Calculations on the sodium lithium hydride NaLi3H4 in Pmmm ((100) in-plane biaxial strain of -1.5%) with mBJ (remark: doubtful) yield a mean electron mass of 0.54 m_e. With PBEsol, we obtain for 1T-Li2MnO2 a volume of 9 Å³/atom. As measured, Li2MnO2 (P-3m1) has a volume of 9.38 Å³/atom (diffraction). Calculations on BaAlPb intermetallic in P-6m2 with PET-MAD-S 1.6 (machine-learned potential) yield a shear modulus (Hill average) of 24.28 GPa, a Young's modulus (Hill average) of 59.47 GPa, an elastic constant C11 of 73.58 GPa, an elastic constant C12 of 24.14 GPa, an elastic constant C13 of 18.32 GPa and an elastic constant C33 of 58.31 GPa. With PW91+SOC, we obtain for fcc platinum a calculated band gap of 0.0 eV. Experiment gives it a band gap of 0 eV (a metal, no gap). Calculations on Hf2SSe3 in P3m1 ((0001) in-plane biaxial strain of -1%) with LDA yield an energy relative to the unstrained cell of 2.132 meV/atom and a mean in-plane stress, positive in tension of -1.264 GPa. With PET-OMat-S (machine-learned potential), we obtain for α-germanium(IV) nitride ((0001) in-plane biaxial strain of +1%) a volume of 13 Å³/atom. With PBEsol, we obtain for the magnesium titanium oxide MgTi4O8 in R-3m ((0001) in-plane biaxial strain of -1.6%) a density of states within about 0.4 eV of the Fermi level of 0.337 states/eV per atom, an energy relative to the unstrained cell of 6.577 meV/atom and a mean in-plane stress, positive in tension of -5.622 GPa. Calculations on HfZrO4 in P-4m2 (+2.4% biaxial strain in the (001) plane) with PBEsol yield a calculated smallest direct gap of 3.812 eV. Calculations on Ga5PAs2Sb2 in Cm with mBJ yield a hole mass (harmonic mean over directions) of 0.144 m_e. Calculations on the hafnium zirconium titanium oxide HfZrTi2O8 in Cm ([010] axis strained uniaxially by -2%) with PBEsol (remark: without LO-TO splitting) yield a top optical phonon of 852 cm-1. Calculations on fluoroperovskite cesium calcium fluoride with PBE (remark: without LO-TO splitting) yield a top optical phonon of 333 cm-1. Calculations on the calcium cadmium silicide Ca2Cd3Si in R-3m with revPBE yield a density of states within about 0.2 eV of the Fermi level of 0.479 states/eV per atom. With PBEsol, we obtain for Ni4GeSi3 in Amm2 a density of states within about 0.2 eV of the Fermi level of 0.293 states/eV per atom. With PBEsol, we obtain for the magnesium zinc selenide Mg3ZnSe4 in R-3m (shear strain of +6.75% between the [0001] and [1-100] directions) a mean distance to the nearest neighbour of 2.645 Å, a shortest distance from Zn to its first shell of neighbours of 2.598 Å and a longest distance from Zn to its first shell of neighbours of 2.800 Å. Calculations on Ge8SSe3Te4 in Pm (ε = +2.4% along [010], all other strain components zero) with LDA yield a hole mass (harmonic mean over directions) of 0.352 m_e. With r²SCAN, we obtain for InAl2PAs2 in I-4m2 (pressure: 0.5 GPa) a hole mass (harmonic mean over directions) of 0.247 m_e. Calculations on Rh in Fm-3m with GFN1-xTB (tight binding) yield a bulk modulus of 193 GPa. As measured, it has a bulk modulus of 271 GPa (fcc). Calculations on the magnesium zinc oxide MgZn2O3 in Cm with r²SCAN (remark: doubtful: it includes the strain energy of another functional's geometry) yield an energy relative to the Cmc21 order with 33% unlike pairs of -0.942 meV/atom. With PBE, we obtain for magnesium metatitanate in R3c (in the MgSiO3 lattice) (remark: without LO-TO splitting) a top optical phonon of 903 cm-1. In experiments on unstrained MgTiO3 (R-3), the highest zone-centre phonon is 714 cm⁻¹ (powder, 293 K, Raman spectroscopy). Calculations on PdNiGeSi in Pm (at 3 GPa) with r²SCAN yield a lattice constant a of 5.445 Å, a lattice constant b of 3.411 Å, a lattice constant c of 11.88 Å, a density of 8.001 g/cm³, a mean distance to the nearest neighbour of 2.353 Å and a shortest distance from Ge to its first shell of neighbours of 2.353 Å. Calculations on Hf2S3O in P2_1 with PBE yield a volume of 19 Å³/atom. Calculations on an atomically thin sheet of zirconium diselenide (uniaxial strain εyy = +6%, y in-plane and ⊥ shortest lattice vector) with PBE yield a calculated smallest direct gap of 0.711 eV. Calculations on the indium gallium sulfide InGaS2 in P-6m2 (pressure: 0.5 GPa) with r2SCAN+D3(BJ)-ATM yield a volume of 24 Å³/atom. With PET-MAD-S 1.6 (machine-learned potential), we obtain for Ir2GeSi in P2_1 ((001) in-plane biaxial strain of +1.5%) a volume of 14 Å³/atom. With r²SCAN, we obtain for iron(III) tantalate in Cmm2 (remark: not the ground state) a largest spin moment on one atom of 4.164 μB and an energy relative to the P21/c structure of -14.25 meV/atom. In experiments on FeTaO4 (P42/mnm), the ordered moment is 2.96 μB (for Fe, 77 K). With WC, we obtain for Co2PtAl4 in Cm (on the lattice of Co2NiAl4) a density of states within about 0.2 eV of the Fermi level of 0.542 states/eV per atom, a spin polarisation near the Fermi level of -17.73 % and a largest spin moment on one atom of 0.424 μB. With PBEsol, we obtain for InGaP2 in Pmn21 a hole mass (harmonic mean over directions) of 0.172 m_e. With PBEsol, we obtain for Mg2GeSiO6 in R3 a hole mass (harmonic mean over directions) of 2.185 m_e, a shear modulus (Hill average) of 110.2 GPa, a Young's modulus (Hill average) of 276.1 GPa, an elastic constant C11 of 392.1 GPa and an elastic constant C12 of 143.0 GPa. Calculations on the titanium vanadium silicide TiVSi4 in Amm2 with PBEsol yield a longest distance from Si to its first shell of neighbours of 3.092 Å. Calculations on Cu4Sn2SiGeO12 in R3 with PBE yield a calculated band gap of 0.0 eV. Calculations on RhCuAl4 intermetallic in P4/mmm with PBEsol yield a density of 4.646 g/cm³, a mean distance to the nearest neighbour of 2.521 Å, a lattice constant a of 4.245 Å, a lattice constant c of 5.442 Å and a mean distance from the Rh site to its 10 nearest neighbours of 2.561 Å. With SevenNet-0 (machine-learned potential), we obtain for the gold scandium gallium sulfide Au2ScGaS4 in P-3m1 an elastic constant C44 of 9.48 GPa, a Poisson's ratio (Hill average) of 0.345, a longitudinal speed of sound in a polycrystal of 3.670 km/s, a transverse speed of sound in a polycrystal of 1.785 km/s and an elastic Debye temperature of 211.6 K.